Calculated properties

Compound & Symmetry & Case & Method & Remark & Result & experiment \\
\hline
Sn$_5$GeSi$_4$ & Imm2 & (001)-plane biaxial strain: -3%, cell clamped out of plane & LDA & - & average in-plane stress (tensile positive) -5.011 GPa & - \\
K$_4$SnTe$_4$ & P-43m & - & PBEsol & - & average volume per atom 40 Å³/atom & - \\
Ag2FeGeTe4 & I-42m & - & PET-OMat-S (machine-learned potential) & not the ground state; without LO-TO splitting & highest Γ-point phonon frequency 204 cm⁻¹ & - \\
Nb$_7$Co$_6$ & R-3m & - & MS2 & - & average DOS within approximately ±0.4 eV of the Fermi level 0.953 states/eV per atom & - \\
ZrSiC$_2$ & P6$_3$mc & - & MACE-MPA-0 (machine-learned potential) & - & formation enthalpy 0.1 eV atom⁻¹ & - \\
rock salt germanium selenide & - & - & PBEsol & - & bulk modulus B$_0$ 68 GPa & GeSe (Pnma): bulk modulus 37.9 GPa \\
Ba2BiNbO6 & Pmm2 & - & PBEsol & - & lattice constant a 4.079 angstrom; lattice parameter b 7.993 angstrom; unit-cell parameter c 5.294 angstrom; density 6.470 g/cm³; nearest-neighbor distance averaged over all atoms 2.119 angstrom & - \\
HfTa$_2$TiSi$_4$ & Pmm2 & - & revTPSS & - & average DOS within approximately ±0.2 eV of the Fermi level 0.404 states/eV per atom & - \\
NaSb$_3$O$_9$ & P6/mmm & - & PBEsol & doubtful & average DOS within approximately ±0.4 eV of the Fermi level 0.509 states/eV per atom & - \\
NiCo2S4 & Fd-3m & - & PBEsol & - & average volume per atom 14 Å³/atom & - \\
AgAlGe & F-43m & - & MACE-MPA-0 (machine-learned potential) & - & elastic stiffness coefficient c$_{11}$ 62.99 GPa; elastic stiffness coefficient c$_{12}$ 63.44 GPa; elastic stiffness coefficient c$_{44}$ -3.44 GPa & - \\
Ge$_2$InGaTe$_5$ & P3m1 & - & LDA & - & density of states at the Fermi level 0.393 states/eV per atom & - \\
Pb2Si3C5 & P3m1 & on the lattice of Sn2Si3C5 & HSE06 & - & calculated band gap 1.2 eV & - \\
vacancy-ordered double perovskite Cs2SnCl6 & Fm-3m & - & PBEsol & - & average volume per atom 31 Å³/atom & volume 30.78 Å³/atom (diffraction) \\
MoAg & Cmmm & -1.5% [100] uniaxial strain & AM05 & - & average DOS within approximately ±0.2 eV of the Fermi level 0.671 states/eV per atom; average v$_F$ 5.628 10⁵ m/s; energy relative to the unstrained structure 0.410 meV atom⁻¹; uniaxial stress (+ tensile, − compressive) -0.735 GPa & - \\
Tl$_2$Ga$_2$SSe$_3$ & P3m1 & - & HSE06 & doubtful: the step to a band edge, which was taken from another method's bands, may not hold here & calculated lowest direct bandgap 0.406 eV & - \\